At the RPBE+D3 level, MgHg₄S₅ [I-4] ([110] axis strained uniaxially by -1.5%) shows a calculated energy gap of 0.33 eV. According to DFT-PBEsol, GaAlAs₂ [Cm] ((100) biaxial strain, ε = +1.6%) has a calculated energy gap of 0.75 eV. At the DFT-PBEsol level, CdHgIn₂Al₂O₈ [Pm] ((001) biaxial strain, ε = -0.8%) shows a calculated energy gap of 0.45 eV. According to DFT-HSE06, LiAlCl₂Br₂ [Cm] has a calculated energy gap of 4.52 eV. According to HSE06@PBE, 4H-silicon carbide [P6₃mc] has a calculated energy gap of 3.19 eV. Experimentally, SiC (P63mc) has a band gap of 3.2 eV (4H, scanning tunnelling spectroscopy). At the DFT (LDA) level, a sheet of Hf2ZrTiN4Br4 shows a calculated energy gap of 1.33 eV. According to DFT-PBE, K2SnBr3I3 [Fmm2] has a calculated energy gap of 0.48 eV. At the revTPSS level, Zr₂NO [R-3m] shows a calculated energy gap of 0.00 eV.